Calculated properties

## Fe5B2Si (I4/mcm), Mn substituting for Fe (4-fold site), 5% Mn
LDA results
a-axis length: 5.415 Å
lattice parameter c: 9.875 Å
average distance from the dopant site to its 4 nearest neighbors: 2.157 Å
relative change in volume per atom: -0.014 %

## tetradymite-type Sb2SeTe2 (#166), with +2% equibiaxial strain applied parallel to (0001)
PBE+D3(BJ) results
a-axis length: 4.272 Å
lattice parameter c: 28.66 Å
observed: unstrained Sb2SeTe2 (rhombohedral tetradymite, R-3m): a = 4.178, c = 29.896 Å (300 K, hexagonal setting, powder XRD)

## tetragonal Bi2Pd
GGA-PBE results
a-axis length: 3.417 Å
lattice parameter c: 13.10 Å
mass per unit volume: 11.39 g/cc
nearest-neighbor distance averaged over all atoms: 2.999 Å
min. internuclear distance: 2.999 Å
observed: a = 3.37, c = 12.96 Å (powder X-ray diffraction), density 11.87 g/cm³ (β, X-ray density)

## vacancy-ordered double perovskite Cs2SnCl6
GGA-PBEsol results
a-axis length: 10.36 Å
mass per unit volume: 3.568 g/cc
nearest-neighbor distance averaged over all atoms: 2.721 Å
average distance from Cs to its 12 nearest neighbors: 3.665 Å
observed: a = 10.392 Å (synchrotron powder X-ray diffraction)

## Ga3AsSb2 (#119)
LDA results
a-axis length: 4.188 Å
lattice parameter c: 17.66 Å
mass per unit volume: 5.656 g/cc
nearest-neighbor distance averaged over all atoms: 2.543 Å
min. internuclear distance: 2.489 Å

## TaSbO5 (Pm), N substituting for O (next to 2 Sb), 1 in 20
GGA-PBEsol results
a-axis length: 3.867 Å
unit cell dimension b: 3.827 Å
lattice parameter c: 6.884 Å
average distance from the dopant site to its 2 nearest neighbors: 2.033 Å
relative change in volume per atom: 0.313 %

## PbSnTe2 (R-3m)
GGA-PBEsol results
a-axis length: 4.501 Å
lattice parameter c: 22.09 Å

## W2S3Se (Pm)
PBE+D3(BJ) results
a-axis length: 5.517 Å
unit cell dimension b: 3.188 Å
lattice parameter c: 6.402 Å
mass per unit volume: 8.352 g/cc
nearest-neighbor distance averaged over all atoms: 2.428 Å
angle β between the conventional lattice vectors a and c: 106.6 degrees

## CoNiB2 (#38), gold-on-cobalt substitution, 25% Au substitution
GGA-PBEsol results
a-axis length: 3.001 Å
unit cell dimension b: 2.995 Å
lattice parameter c: 7.367 Å
average distance from the dopant site to its 7 nearest neighbors: 2.328 Å
relative change in volume per atom: 6.968 %

## BaMoS4 (#88)
r²SCAN results
a-axis length: 6.486 Å
lattice parameter c: 16.33 Å
mass per unit volume: 3.497 g/cc
nearest-neighbor distance averaged over all atoms: 2.364 Å
min. internuclear distance: 2.188 Å

## Ti2Mo2CN (#119), phosphorus-on-nitrogen substitution, substituted fraction x = 1/5
GGA-PBEsol results
a-axis length: 4.261 Å
lattice parameter c: 8.499 Å
average distance from the dopant site to its 6 nearest neighbors: 2.302 Å
relative change in volume per atom: 3.907 %

## LiBSiO4 (I-4), Zn substituting for B, 1 in 5
r²SCAN results
a-axis length: 4.410 Å
lattice parameter c: 7.157 Å
average distance from the dopant site to its 4 nearest neighbors: 1.864 Å
relative change in volume per atom: 5.752 %

## Zn2NCl (#156), carbon-on-nitrogen substitution, (0001) biaxial strain ε_∥ = +2% (ordered-cell indexing), 11.1% C
PBE+D3(BJ) results
a-axis length: 3.513 Å
lattice parameter c: 6.439 Å
average distance from the dopant site to its 4 nearest neighbors: 2.009 Å
relative change in volume per atom: 0.589 %

## BiSbSeTe2 (#8)
r2SCAN+D3(BJ) results
a-axis length: 7.366 Å
unit cell dimension b: 4.250 Å
lattice parameter c: 20.44 Å

## W6MoN7 (#187)
r²SCAN results
a-axis length: 2.852 Å
lattice parameter c: 20.23 Å

## BiSb3Se3Te3 (#8), titanium-on-antimony substitution (site 1 of 3), substituted fraction x = 1/9
PBE+D3(BJ) results
a-axis length: 7.209 Å
unit cell dimension b: 4.167 Å
lattice parameter c: 19.39 Å
average distance from the dopant site to its 6 nearest neighbors: 2.737 Å
relative change in volume per atom: -1.336 %